[DFT-r2SCAN] Mn3Fe (space group Pmmm): density = 6.92 g/cm³, ΔE vs. competing phases = 40 meV/atom, cohesive energy E_c = 3.55 eV atom⁻¹, N(E_F) = 0.66 per eV per atom
[HSE06+D3] Sb₂Se₂S (space group R3̄m, #166), spin polarization neglected: calculated energy gap = 0.11 eV; vs experiment: Sb2Se2S (alloy, Pnma): band gap = 1.25 eV (nanostructure, optical absorption)
[r2SCAN with independent particles and HSE06's gap] InAl₂N₃ (space group Cmc2₁, #36), gap: HSE06, wavelength: 589, thickness: 500: variation of the optical absorption onset with polarisation = 0.07 eV, α(589 nm) = 0.00 per μm, maximum theoretical power conversion efficiency (PCE) of a solar absorber layer 500 nm thick = 1.1 %, ε_∞ (IPA) = 4.72, constringence = 23.3
[Boltzmann equation in r2SCAN+rVV10] ZnBeTe₂ (space group P4̄m2, #115): r2SCAN BTE coherent share of κ_lat at 300 K = 0.19 %, r2SCAN Boltzmann-transport lattice thermal conductivity anisotropy (highest/lowest direction) at 300 K = 1.20, lowest directional κ_L at 300 K (r2SCAN, phonon BTE) = 18.86 W/m·K, mean ratio of phonon line width to phonon frequency at 300 K (DFT-BTE, r2SCAN) = 0.50 %, isotropically averaged lattice contribution to the thermal conductivity at 300 K (vdW-corrected r2SCAN) = 21.38 W/m·K
[r2SCAN+U] NaMgVO₄ (space group Pnma, #62): calculated direct gap E_g^dir = 4.17 eV
[DFT-r2SCAN] Ag2MnGeS4 (space group I-4): d_33,max = 8.2 pC/N, maximum longitudinal piezoelectric constant e_33 = 0.32 C m⁻², largest transverse piezoelectric stress coefficient e31,f of a film clamped in plane = 0.40 C m⁻², hydrostatic charge constant (d_h) = 0.0 pC/N, max. piezoelectric shear coefficient d_shear = 18.6 pC/N
[DFT-r2SCAN] CaBe2Ge2-type SmNi₂As₂ (remark: 4f moments left out): magnetic moment = 0.00 μ_B/atom
[DD-r2SCANH with spin-orbit coupling] Bi₂GeO₅ (space group Cmc2₁, #36): difference between the lowest direct and fundamental band gaps (E_dir − E_g) in DD-r2SCANH = 0.17 eV
[r2SCANh] Sr₆CaHf(BO₃)₆ (space group R3̄, #148): calculated direct gap E_g^dir = 6.27 eV, density = 4.50 g/cm³, ΔE vs. competing phases = -4 meV/atom
[r2SCANh] MgInGaO₄ (space group P4₁22, #91) (remark: without LO-TO splitting): highest-frequency Γ mode without LO–TO splitting = 707 cm-1
[DFT-HSE06] Cd₅OS₄ (space group I4̄, #82): calculated direct gap E_g^dir = 1.72 eV, calculated E_gap with SO coupling = 1.70 eV
[Boltzmann equation in r2SCAN+rVV10] half-Heusler NdPdBi: r2SCAN BTE coherent share of κ_lat at 300 K = 0.71 %, r2SCAN Boltzmann-transport lattice thermal conductivity anisotropy (highest/lowest direction) at 300 K = 1.00, lowest directional κ_L at 300 K (r2SCAN, phonon BTE) = 5.25 W/m·K, mean relative phonon linewidth at 300 K (dispersion-corrected r2SCAN) = 0.9 %, isotropically averaged lattice contribution to the thermal conductivity at 300 K (vdW-corrected r2SCAN) = 5.25 W/m·K
[r2SCAN+rVV10] Bi₆MoO₁₂ (space group R3̄, #148): ΔE_f = -1.54 eV atom⁻¹
[r2SCAN+rVV10] CuAl2-type Ta₂Ni (space group I4/mcm, #140): magnetic moment = 0.00 μ_B/atom
[r2SCAN+D4] PtTe₂ (space group P3̄m1, #164): magnetic moment = 0.00 μ_B/atom
[DFT-r2SCAN] LiCaNi₂Ge₂ (space group P3̄m1, #164): electrical resistivity at 300 K = 15.7 uOhm cm
[DFT-HSE06] GaTaO4 (space group I41md): HSE06-calculated position of the strongest infrared absorption line = 225 cm-1, HSE06 I_IR of the most intense line = 1910 km/mol per formula unit, volume-normalised total infrared band strength at the HSE06 level = 114.51 km/mol per Å³, fraction of the total IR intensity in the strongest line (HSE06) = 26 %, highest Γ-point phonon frequency without LO–TO splitting (HSE06) = 879 cm-1
[DFT-r2SCAN] CdInCrS₄ (space group Imma, #74): magnetic moment = 0.00 μ_B/atom
[r2SCAN+rVV10] Ag₂MgSiS₄ (space group Pc, #7): bulk modulus B = 64 GPa
[DFT-r2SCAN] ZrTa₂Al₄ (space group I4/mmm, #139): ΔE_f = -0.42 eV atom⁻¹
[DFT-HSE06] InV₃O₈ (space group P1, #1): MFP below which phonons contribute 50% of κ_lat at 300 K (HSE06, BTE) = 21.7 nm, fraction of the scattering of heat-carrying phonons arising from four-phonon (4ph) processes in an HSE06 Boltzmann transport calculation at 300 K = 6.8 %, fraction of bulk lattice thermal conductivity retained at a grain size of 50 nm at 300 K (HSE06) = 66.8 %
[DFT-r2SCAN] Sc2ZnN (space group P63/mmc): ΔE_f = -1.13 eV atom⁻¹
[PBEsol+DMFT at 600 K with no U on the anions, paramagnetic, at long wavelengths] Ho2Mn2O7 (space group Fd-3m): long-wavelength refractive index from DMFT = 2.599
[r2SCAN+rVV10] anti-Th3P4-type Nd₄Sb₃: bulk modulus B = 67 GPa
[DFT-r2SCAN] SrTi₂Nb₂O₆ (space group P4/mmm, #123): MFP below which phonons contribute 50% of κ_lat at 300 K (r²SCAN, BTE) = 8.3 nm, τ_4ph⁻¹/τ_tot⁻¹ for heat-carrying modes (r2SCAN-BTE, T = 300 K) = 15.8 %
[DFT-r2SCAN] La3ZnSi3 (space group Imm2): ΔE_f = -0.76 eV atom⁻¹
[r2SCAN+rVV10] Li₂CdSnSe₄ (space group Pmn2₁, #31): magnetic moment = 0.00 μ_B/atom
[r2SCAN+rVV10] Ca₃Ga₄O₉ (space group Cmm2, #35): atomic volume = 13.2 Å³ per atom; vs experiment: volume = 13.39 Å³/atom (diffraction)
[Boltzmann equation in r2SCAN] MgBeTe₂ (space group I4̄2d, #122): r2SCAN BTE coherent share of κ_lat at 300 K = 0.70 %, r2SCAN anisotropy ratio (max/min) of the lattice thermal conductivity κ_L at 300 K = 1.14, lattice thermal conductivity along the least conductive direction at 300 K (r2SCAN) = 14.62 W/m·K, mean relative phonon linewidth at 300 K (r2SCAN) = 0.5 %, mean κ_lat at T = 300 K obtained by solving the phonon Boltzmann equation with r2SCAN force constants = 16.03 W/m·K
[DFT-HSE06] orthorhombic Bi₂SiO₅ (space group Cmc2₁, #36): calculated direct gap E_g^dir = 4.06 eV, density = 7.74 g/cm³, ΔE vs. competing phases = 22 meV/atom
[r2SCAN+rVV10] Na2Ge(OH)6 (space group P-3): elastic shear modulus = 23 GPa, Young's modulus = 57 GPa
[DFT-r2SCAN] (331) ZrCu₄Ag surface (space group F4̄3m, #216): E_surf = 1.91 J/m^2